Relaxed structures from a DFT study of In2O3 (Ia-3) with Si on 1.56% of the In sites (4.8×10²⁰ cm⁻³); periodic array of neutral dopants, site beside 6 O, at the undoped r2SCAN lattice

They can include metastable forms, forms that only their symmetry keeps from distorting, and reference structures, such as a clean host or a free molecule. Many lattices were held, and may come from another functional.

A doped cell (63 In, 96 O and 1 Si atoms), relaxed in r2SCAN on the undoped crystal's lattice:
160
Lattice="0 10.1568 10.1568 10.1568 0 10.1568 10.1568 10.1568 0" pbc="T T T"
Si 0 0 0
In 5.078 5.078 0
O 8.945 8.944 0.724
O 6.067 6.525 1.328
O 3.727 4.107 1.427
In 7.283 5.099 2.532
In 8.021 10.117 2.484
In 5.077 7.619 2.88
In 10.188 12.66 2.854
O 6.441 9.189 3.632
O 4.107 1.427 3.727
O 6.057 3.661 3.735
O 3.735 6.057 3.661
O 9.197 8.729 3.665
O 11.509 11.107 3.666
O 8.742 11.494 4.027
O 1.427 3.727 4.107
O 6.498 6.42 4.105
In 5.078 0 5.078
In 7.619 2.88 5.077
In 0 5.078 5.078
In 5.075 5.075 5.075
In 10.157 5.078 5.078
In 2.532 7.283 5.099
In 7.612 7.956 5.063
In 5.078 10.157 5.078
In 10.156 10.155 5.07
In 12.706 12.354 5.085
O 8.73 6.418 6.041
O 11.569 8.811 6.046
O 6.51 11.494 6.036
O 6.525 1.328 6.067
O 3.661 3.735 6.057
O 9.189 3.632 6.441
O 4.105 6.498 6.42
O 6.041 8.73 6.418
O 11.123 11.575 6.417
O 9.187 13.804 6.41
O 6.42 4.105 6.498
O 11.494 6.036 6.51
O 1.328 6.067 6.525
O 8.807 9.186 6.467
O 13.903 11.126 6.51
In 5.099 2.532 7.283
In 10.153 7.611 7.271
In 2.88 5.077 7.619
In 7.956 5.063 7.612
In 7.271 10.153 7.611
In 12.353 10.154 7.617
In 7.959 15.228 7.607
In 17.459 10.126 7.654
In 10.117 2.484 8.021
In 5.063 7.612 7.956
In 15.228 7.607 7.959
In 10.16 12.696 7.961
O 11.494 4.027 8.742
O 6.418 6.041 8.73
O 3.665 9.197 8.729
O 13.896 9.19 8.738
O 8.814 11.12 8.728
O 11.503 14.268 8.745
O 9.186 6.467 8.807
O 11.12 8.728 8.814
O 6.046 11.569 8.811
O 16.287 11.572 8.819
O 14.278 13.804 8.82
O 9.207 16.648 8.805
O 8.944 0.724 8.945
O 0.724 8.945 8.944
O 8.729 3.665 9.197
O 3.632 6.441 9.189
O 13.804 6.41 9.187
O 6.467 8.807 9.186
O 16.648 8.805 9.207
O 11.586 11.5 9.194
O 8.738 13.896 9.19
In 2.484 8.021 10.117
In 7.654 17.459 10.126
In 12.66 2.854 10.188
In 5.078 5.078 10.157
In 10.155 5.07 10.156
In 7.611 7.271 10.153
In 12.696 7.961 10.16
In 5.07 10.156 10.155
In 10.157 10.157 10.157
In 15.243 10.158 10.158
In 17.83 12.293 10.197
In 7.617 12.353 10.154
In 12.703 13.043 10.16
In 10.158 15.243 10.158
O 11.575 6.417 11.123
O 8.728 8.814 11.12
O 3.666 11.509 11.107
O 13.847 11.506 11.127
O 6.51 13.903 11.126
O 16.681 13.873 11.125
O 11.584 16.648 11.116
O 19.589 11.369 11.369
O 11.369 19.589 11.369
O 11.107 3.666 11.509
O 6.036 6.51 11.494
O 4.027 8.742 11.494
O 14.268 8.745 11.503
O 9.194 11.586 11.5
O 11.127 13.847 11.506
O 8.811 6.046 11.569
O 11.5 9.194 11.586
O 6.417 11.123 11.575
O 16.648 11.116 11.584
O 13.896 14.272 11.583
O 8.819 16.287 11.572
In 10.197 17.83 12.293
In 10.154 7.617 12.353
In 5.085 12.706 12.354
In 15.251 12.701 12.357
In 12.354 5.085 12.706
In 2.854 10.188 12.66
In 7.961 10.16 12.696
In 13.043 10.16 12.703
In 17.434 15.236 12.695
In 12.357 15.251 12.701
In 10.16 12.703 13.043
In 15.214 17.782 13.03
O 6.41 9.187 13.804
O 11.506 11.127 13.847
O 18.986 14.246 13.789
O 8.82 14.278 13.804
O 13.893 16.208 13.816
O 11.126 6.51 13.903
O 9.19 8.738 13.896
O 14.272 11.583 13.896
O 16.208 13.816 13.893
O 11.125 16.681 13.873
O 13.789 18.986 14.246
O 13.804 8.82 14.278
O 8.745 11.503 14.268
O 11.583 13.896 14.272
O 16.653 16.579 14.257
In 7.607 7.959 15.228
In 10.158 10.158 15.243
In 17.782 13.03 15.214
In 15.238 15.238 15.238
In 12.695 17.434 15.236
In 12.701 12.357 15.251
O 13.816 13.893 16.208
O 18.887 16.587 16.206
O 11.572 8.819 16.287
O 8.805 9.207 16.648
O 11.116 11.584 16.648
O 14.257 16.653 16.579
O 16.206 18.887 16.587
O 13.873 11.125 16.681
O 16.579 14.257 16.653
In 15.236 12.695 17.434
In 10.126 7.654 17.459
In 12.293 10.197 17.83
In 13.03 15.214 17.782
O 16.587 16.206 18.887
O 14.246 13.789 18.986
O 11.369 11.369 19.589

A doped cell (63 In, 96 O and 1 Si atoms), relaxed in r2SCAN on the undoped crystal's lattice:
160
Lattice="0 10.1568 10.1568 10.1568 0 10.1568 10.1568 10.1568 0" pbc="T T T"
O 8.733 8.843 0.975
O 3.719 4.1 1.429
O 6.049 6.498 1.351
In 7.287 5.076 2.52
In 7.944 10.157 2.539
In 5.084 7.622 2.885
In 10.151 12.698 2.875
O 4.104 1.428 3.738
O 3.763 6.045 3.659
O 6.421 9.171 3.669
O 11.483 11.122 3.652
O 6.063 3.655 3.787
O 9.156 8.676 3.774
O 1.438 3.733 4.102
O 6.552 6.402 4.134
O 8.733 11.47 4.104
In 7.654 2.856 5.052
In 5.107 5.09 5.082
In 2.548 7.271 5.077
In 7.591 7.911 5.136
In 10.151 10.121 5.079
In 15.225 10.155 5.071
In 12.695 12.351 5.077
In 10.163 15.232 5.085
O 6.484 1.384 6.044
O 3.732 3.731 6.047
O 11.556 8.794 6.068
O 6.524 11.488 6.059
O 9.283 3.465 6.226
O 4.14 6.491 6.422
O 6.039 8.74 6.425
O 11.114 11.568 6.41
O 9.187 13.813 6.425
O 1.361 6.038 6.506
O 11.418 6.046 6.514
O 8.428 6.098 6.509
O 8.805 9.056 6.513
O 13.887 11.129 6.499
O 6.575 4.188 6.661
In 5.082 2.525 7.284
In 10.15 7.588 7.372
In 2.903 5.078 7.618
Si 7.649 5.078 7.618
In 7.278 10.14 7.625
In 12.357 10.158 7.618
In 17.434 10.173 7.61
In 7.954 15.235 7.618
In 10.15 2.569 7.864
In 5.082 7.632 7.951
In 15.23 7.618 7.951
In 10.16 12.696 7.96
O 6.575 5.969 8.574
O 8.805 1.101 8.722
O 8.428 4.058 8.726
O 11.418 4.11 8.721
O 3.73 9.184 8.736
O 13.915 9.189 8.728
O 8.818 11.105 8.715
O 11.518 14.276 8.729
O 0.957 8.746 8.825
O 11.169 8.778 8.825
O 6.047 11.568 8.82
O 16.196 11.573 8.81
O 14.296 13.823 8.813
O 9.187 16.657 8.81
O 9.283 6.692 9.009
O 3.732 6.426 9.188
O 13.794 6.414 9.18
O 6.484 8.773 9.191
O 16.68 8.825 9.176
O 11.583 11.518 9.183
O 8.734 13.889 9.188
In 10.146 5.151 10.119
In 17.748 12.402 10.099
In 10.163 15.238 10.15
In 10.151 0.035 10.156
In 12.661 2.881 10.163
In 5.107 5.067 10.153
In 15.216 5.079 10.158
In 7.654 7.3 10.183
In 2.538 7.962 10.158
In 12.703 7.97 10.163
In 15.242 10.148 10.16
In 5.068 10.159 10.164
In 10.168 10.167 10.166
In 7.615 12.351 10.156
In 12.704 13.043 10.158
In 7.621 17.44 10.152
O 11.603 6.43 11.142
O 3.637 11.498 11.128
O 13.816 11.499 11.122
O 6.484 13.891 11.137
O 16.709 13.912 11.102
O 11.595 16.58 11.133
O 8.737 8.843 11.161
O 6.063 6.501 11.448
O 11.069 3.686 11.463
O 4.104 8.729 11.498
O 14.275 8.733 11.499
O 9.186 11.598 11.48
O 19.313 11.638 11.461
O 11.137 13.818 11.489
O 8.824 6.032 11.618
O 11.502 9.191 11.59
O 6.409 11.13 11.583
O 16.578 11.142 11.567
O 13.92 14.269 11.576
O 8.819 16.22 11.56
O 11.483 19.348 11.583
In 10.168 7.622 12.365
In 5.071 12.699 12.363
In 15.241 12.691 12.351
In 10.151 17.772 12.36
In 12.351 5.087 12.694
In 2.872 10.157 12.696
In 7.954 10.157 12.696
In 13.045 10.157 12.696
In 12.351 15.227 12.698
In 17.444 15.237 12.716
In 10.168 12.692 13.027
In 15.227 17.771 13.028
O 6.409 9.184 13.808
O 11.502 11.123 13.802
O 8.824 14.282 13.774
O 18.975 14.25 13.832
O 13.876 16.213 13.806
O 11.137 6.495 13.903
O 9.186 8.715 13.912
O 14.275 11.58 13.893
O 16.206 13.815 13.884
O 11.069 16.628 13.929
O 8.737 11.471 14.231
O 11.603 13.883 14.25
O 13.816 8.814 14.27
O 16.641 16.579 14.255
O 13.794 18.972 14.264
In 7.615 7.962 15.236
In 10.168 10.147 15.226
In 15.242 10.165 15.231
In 12.703 12.343 15.229
In 17.778 13.03 15.24
In 15.216 15.234 15.233
In 12.661 17.433 15.229
In 10.146 15.163 15.273
O 11.583 8.795 16.209
O 13.794 13.899 16.212
O 18.891 16.581 16.204
O 11.169 11.535 16.567
O 14.224 16.662 16.573
O 16.203 18.903 16.572
O 8.818 9.209 16.677
O 13.915 11.125 16.664
O 16.564 14.265 16.656
In 10.16 7.618 17.432
In 15.23 12.696 17.441
In 12.357 10.155 17.773
In 13.01 15.235 17.774
O 16.564 16.206 18.892
O 14.224 13.809 18.976
O 11.556 11.519 19.324
